Calculated properties

Mg4Pt2PdCu (R-3m, no. 166) | DFT (PBEsol) | computed bandgap: 0.00 eV
BFO (R-3c, no. 167) | rSCAN (remark: doubtful: the gap is so narrow that the bands may be crossed or inverted) | computed bandgap: 0.05 eV
YSn3N4 (P63/mmc, no. 194) | DFT (PBEsol) | computed bandgap: 0.00 eV
Zr4Pd3Au (Pm) | WC | computed bandgap: 0.00 eV
CuGaTi2S6 (R3, no. 146) | vdW-DF-cx | computed bandgap: 0.26 eV
Hg2TlAlCl4 (Cm, no. 8) | LMBJ | computed bandgap: 1.55 eV
InAl3PBi3 (Pmm2, no. 25) | HSE06 hybrid DFT | computed bandgap: 0.00 eV
Zn4NiCuGa2 (P4/mmm, no. 123) | HSE06 hybrid DFT | computed bandgap: 0.00 eV
C48H20Cl4 (P-1, no. 2), external pressure of 4 GPa | HSE06+D3(BJ) | computed bandgap: 2.31 eV
lead orthogermanate (I4/mmm, no. 139) | HSE06 hybrid DFT | computed bandgap: 2.45 eV
Hf4WIn3 (P4/mmm) | r2SCAN meta-GGA | computed bandgap: 0.00 eV
YAl2GaN4 (Cmmm, no. 65), lattice parameters set to ScAl2GaN4 values | HSE06 hybrid DFT | computed bandgap: 3.24 eV
Cd6SSe3Te2 (P3m1, no. 156) | HSE06 hybrid DFT | computed bandgap: 0.00 eV
Ni2PdCuIn8 (P422, no. 89) | HSE12+SOC | computed bandgap: 0.00 eV
Cr7Ge (Pm-3, no. 200), under biaxial strain of -1% in the (111) plane | HSE06 hybrid DFT | computed bandgap: 0.00 eV
PN2F5 (P1) | DD-RSH-CAM | computed bandgap: 15.47 eV
CaTiIrAl (F-43m, no. 216) | optB88-vdW | computed bandgap: 0.73 eV
BaOsGeO6 (P312, no. 149), under +3.6% shear between [1-100] and [11-20] | HSE06 hybrid DFT | computed bandgap: 1.48 eV
Ti3V2N4 (C2/m, no. 12), external pressure of 16 GPa | SOGGA | computed bandgap: 0.00 eV
trimanganese tellurate (R-3, no. 148) | r2SCAN meta-GGA | computed bandgap: 0.61 eV [lab value: band gap 2.6 eV (powder, UV-vis diffuse reflectance)]
lanthanum stannate (Fd-3m, no. 227) | HSE06 hybrid DFT | computed bandgap: 4.48 eV [lab value: optical gap 3.93 eV (cubic, hydrothermal powder, 13 nm crystallites, from absorption edge, UV-vis diffuse reflectance)]
NbWS2Se2 (Pm, no. 6) | r2SCAN meta-GGA | computed bandgap: 0.00 eV
BaPtN (P42/mmc) | r2SCAN meta-GGA | computed bandgap: 0.00 eV
HfS2 (P63/mmc) | HSE06+D3 | computed bandgap: 1.10 eV [lab value: HfS2 (CdI2-type layered hexagonal, P-3m1): band gap 2.01 eV (single crystal, 300 K, optical absorption)]
Nb4CrCN4 (I4mm, no. 107) | r2SCAN meta-GGA | computed bandgap: 0.00 eV
Na2FeRuSe6 (R-3) | DFT-LDA | computed bandgap: 0.00 eV
In5Ga2PSb6 (R3m, no. 160), +2% biaxial (0001) strain at constant perpendicular cell length | HSE06 hybrid DFT | computed bandgap: 0.00 eV
rock-salt zinc(II) oxide, uniaxial ε_[111] = -1.5%, ε_⊥ = 0 | DFT (PBEsol) | computed bandgap: 0.94 eV [lab value: ZnO (phase not stated): band gap 3.4 eV (intrinsic, undoped)]
NiAs-type barium monoxide, external pressure of 16 GPa | TASK | computed bandgap: 3.60 eV [lab value: BaO (rocksalt, Fm-3m) at ambient pressure: band gap 4.0 eV]
Co9ZnGa2 (P4/mmm), at 4 GPa | GAM | computed bandgap: 0.00 eV
Pu2C3-type diyttrium tricarbide, external pressure of 8 GPa | DFT (PBEsol) | computed bandgap: 0.00 eV [lab value: Y2C3 (Pu2C3 type, I-43d) at ambient pressure: band gap 0 eV (a metal, no gap)]
Ni5AlSe2 (I4/mmm, no. 139), under biaxial strain of +1.5% in the (001) plane | PBEsol+DMFT | computed bandgap: 0.00 eV